First-principles data

rev-vdW-DF2 predicts that trigonal ScGe2SbTe5 in P3m1 (-1.5% biaxial strain in the (0001) plane) has a computed energy gap of 0.4 eV.
GFN1-xTB (tight binding) predicts that rhombohedral WMoS4 in R3m (+0.75% biaxial strain in the (0001) plane) (remark: doubtful: it relaxed to a cell whose proportions differ from the given one's by over 8%) has a hole eff. mass (directional harmonic avg.) of 0.634 m₀, an E_strained − E_unstrained of 1.272 meV atom⁻¹ and an average in-plane normal stress (+ tensile, − compressive) of 1.580 GPa.
PBE predicts that hexagonal Sc3Al in P63/mmc has a D_calc of 3.091 g cm⁻³, a ⟨d_NN⟩ of 3.065 Å, a unit-cell edge length a of 6.313 Å, a unit-cell edge length c of 5.039 Å and an average distance from the Sc site to its 12 nearest neighbors of 3.139 Å.
r2SCAN gives orthorhombic Y2Re2AlSb in Amm2 an average volume per atom of 21 A^3/atom.
Experimentally, SiO2 (P3221) has a = 4.916, c = 5.405 Å (α-quartz) and a density of 2.651 g/cm³ (low quartz (trigonal)). PBEsol gives alpha-quartz silica in P3221 a unit-cell edge length a of 4.951 Å, a unit-cell edge length c of 5.452 Å, a D_calc of 2.586 g cm⁻³ and a ⟨d_NN⟩ of 1.630 Å.
MACE-MPA-0 (machine-learned potential) gives Sn4ZrGe5 in R3m a ΔE_f of 0.1 eV atom⁻¹.
PET-MAD-S 1.6 (machine-learned potential) gives trigonal CdSiSb2 in P3m1 a B_0 of 44 GPa.
Measurements on AlAgTe2 (I-42d) find a band gap of 2.3 eV. r2SCAN gives tetragonal AlAgTe2 in P-421m a computed energy gap of 0.0 eV.
r2SCAN predicts that tetragonal MgZn3O4 in I-42m (+3% biaxial strain in the (100) plane) has an average volume per atom of 12 A^3/atom.
PET-OMat-S (machine-learned potential) gives tetragonal PbCaTi2O6 in P4/mmm an average volume per atom of 12 A^3/atom.
LAK predicts that trigonal AuCuSn2 in P3m1 has an average volume per atom of 22 A^3/atom.
GFN1-xTB (tight binding) gives tetragonal GeSi5N8 in I-4 (+2.25% biaxial strain in the (100) plane, other dimensions held) a computed E_g^dir of 3.248 eV.
PBEsol gives orthorhombic WAl2B2 in Imm2 a ΔE_f of 0.1 eV atom⁻¹.
PBE+D3(BJ) gives hexagonal WMoS2Se2 in P-6m2 (-0.5% biaxial strain in the (0001) plane) an average volume per atom of 18 A^3/atom.
PBEsol+D3(BJ) predicts that monoclinic Cu2InGaO4 in P2/m has an electron effective mass of 0.49 m₀.
r2SCAN predicts that InGa5N6 in R3 has a computed E_g^dir of 1.681 eV.
HSE06 predicts that trigonal hafnium disulfide in P-3m1 (on the lattice of HfSe2) has a computed E_g^dir of 2.866 eV.
Experimentally, YPtBi (F-43m) has a Debye temperature of 222 K (single crystal, calorimetric, relaxation calorimetry). PBEsol predicts that half-Heusler yttrium platinum bismuthide has an aggregate compressional wave velocity V_P of 3.786 km s⁻¹, an isotropic aggregate V_S of 2.022 km s⁻¹ and a Debye characteristic temperature from elastic data of 231.6 K.
r2SCAN+rVV10 gives trigonal NbTiSe2Te2 in P3m1 a D(E) averaged from about 0.2 eV below to about 0.2 eV above E_F of 0.563 states/eV per atom.
MACE-MPA-0 (machine-learned potential) gives trigonal diniobium carbide in P-3m1 (-1% biaxial strain in the (0001) plane) an average volume per atom of 14 A^3/atom.
PET-OMat-S (machine-learned potential) gives B2 TiZn an average volume per atom of 16 A^3/atom.
LDA gives tetragonal SnGe3Se8 in P-4 (remark: doubtful: it relaxed to a cell whose proportions differ from the given one's by over 8%) a ΔE_f of -0.2 eV atom⁻¹.
PBEsol gives BaSrTi2O6 in Pm (-1.6% biaxial strain in the (100) plane) an E_strained − E_unstrained of 4.682 meV atom⁻¹ and an average in-plane normal stress (+ tensile, − compressive) of -4.096 GPa.
rSCAN gives tetragonal sodium thallide in I41/amd a D(E) averaged from about 0.4 eV below to about 0.4 eV above E_F of 0.336 states/eV per atom.